Calculated properties

With r2SCAN, we obtain for chalcopyrite silver aluminium diselenide (space group I4̄2d, No. 122) an atomic volume of 24.6 Å3/atom. As measured, AgAlSe2 (I-42d) has a volume of 23.83 Å³/atom (diffraction). Calculations on CdHg4S2Se3 (space group Cm) with PET-MAD-S 1.6 (machine-learned potential) yield an atomic volume of 28.1 Å3/atom. Calculations on Au₃Bi₅Sb (space group P31m, No. 157) with PBEsol yield an atomic volume of 26.1 Å3/atom. Calculations on TiTaNi₂Al₄ (space group Pmm2, No. 25) with HSE06 yield an atomic volume of 14.3 Å3/atom. With PET-OMat-S (machine-learned potential), we obtain for B₅N₄P (space group Imm2, No. 44) an atomic volume of 7.0 Å3/atom. Calculations on NiAs-type molybdenum mononitride with r2SCAN yield an atomic volume of 10.0 Å3/atom. As measured, MoN (P63mc) has a volume of 10.01 Å³/atom (diffraction). With HSE06, we obtain for SrPtF₆ (space group R3̄m, No. 166) an atomic volume of 13.6 Å3/atom. With HISS, we obtain for Sn4Si9C (space group Cm) an atomic volume of 21.3 Å3/atom. Calculations on Ga₂BN₂As (space group Imm2, No. 44) with HSE06 yield an atomic volume of 12.1 Å3/atom. With PBEsol, we obtain for Sr₃AgIn (space group Cmcm, No. 63) an atomic volume of 34.5 Å3/atom. Calculations on Sc₈Ag₄Zn₃Cd (space group Fmm2, No. 42) with r2SCAN yield an atomic volume of 19.7 Å3/atom. Calculations on Sc6IrTeSe (space group P-62c) with BEEF-vdW yield an atomic volume of 21.4 Å3/atom. With SOGGA, we obtain for Mg₄PdAu₂ (space group R3̄m, No. 166) an atomic volume of 18.2 Å3/atom. Calculations on 1T-tantalum disulphide with rev-vdW-DF2 yield an atomic volume of 19.1 Å3/atom. Experiment gives TaS2 (Fmm2) a volume of 35.06 Å³/atom (diffraction). With SevenNet-0 (machine-learned potential), we obtain for V2IrC (space group R3m) an atomic volume of 11.9 Å3/atom. With rev-vdW-DF2, we obtain for romarchite (tin(II) oxide) an atomic volume of 17.9 Å3/atom. In the lab, it shows a volume of 18.13 Å³/atom (296 K, diffraction). Calculations on AgAl₃ (space group P4/nmm, No. 129) with PET-MAD-S 1.6 (machine-learned potential) yield an atomic volume of 16.2 Å3/atom. With r2SCAN+rVV10, we obtain for TaCrMo4C4 (space group P2/m) an atomic volume of 11.5 Å3/atom. With r2SCAN, we obtain for Li₃PTe₂Se₂ (space group Pc, No. 7) an atomic volume of 26.5 Å3/atom. With PBEsol, we obtain for NbPd2 (space group Fmmm) (remark: doubtful: it relaxed to a cell whose proportions differ from the given one's by over 8%) an atomic volume of 15.6 Å3/atom. With r2SCAN+D3(BJ), we obtain for PdGeSe₄ (space group P2/m, No. 10) an atomic volume of 22.3 Å3/atom. Calculations on CdPbO₃ (space group R3̄, No. 148) with HSE06 yield an atomic volume of 13.9 Å3/atom. Calculations on CaAg₂GaS₄ (space group I4̄2m, No. 121) with r2SCAN yield an atomic volume of 20.9 Å3/atom. Calculations on SrNiH6 (space group R-3m) with MACE-MPA-0+D3(BJ) (machine-learned potential) yield an atomic volume of 9.1 Å3/atom.